Task: estimate the PET-OMat-S (machine-learned potential) result for MgMn₄S₆ (R3̄) (-2.4% (0001) biaxial strain).
Answer: V/N 17 Å³/atom

Task: estimate the DFT (PBEsol) result for ABW-type CsAlSiO₄.
Answer: V/N 16 Å³/atom
Experiment gives CsAlSiO4 (Pna21) a volume of 16.22 Å³/atom (diffraction).

Task: estimate the DFT (PBE) result for RuAl2 (I4/mmm) (-1% uniaxial strain along [100]).
Answer: V/N 14 Å³/atom

Q: What does DFT (LDA) give for W₂MoO₉ (P4/mmm)?
A: The V/N is 13 Å³/atom.

Task: estimate the MACE-MPA-0 (machine-learned potential) result for Al₂InGaS₆ (R3).
Answer: V/N 19 Å³/atom

Task: estimate the DFT (PBE) result for C15 Laves phase BaPt₂.
Answer: V/N 22 Å³/atom

Task: estimate the PBE+D3(BJ) result for VMoS₄ (P6̄m2).
Answer: V/N 17 Å³/atom

Task: estimate the PET-MAD-S 1.6+D3(BJ) (machine-learned potential) result for PAsO4 (Pnma) (-1% biaxial strain in the (100) plane).
Answer: V/N 12 Å³/atom
Experiment gives unstrained PAsO4 (Pnma) a volume of 12.71 Å³/atom (diffraction).

Task: estimate the DFT (PBE) result for H₂TaNbO₆ (R3).
Answer: V/N 9 Å³/atom

Task: estimate the DFT (LDA) result for hexagonal boron nitride (+3% (0001) biaxial strain).
Answer: V/N 9 Å³/atom
Experimentally, unstrained BN (P63/mmc) has a volume of 9.04 Å³/atom (diffraction).

Q: What does DFT (PBE) give for wurtzite indium arsenide (P6₃mc)?
A: The V/N is 29 Å³/atom.
Experimentally, InAs (F-43m) has a volume of 27.79 Å³/atom (diffraction).

Q: What does DFT (PBEsol) give for ScYLu₂O₆ (R32)?
A: The V/N is 13 Å³/atom.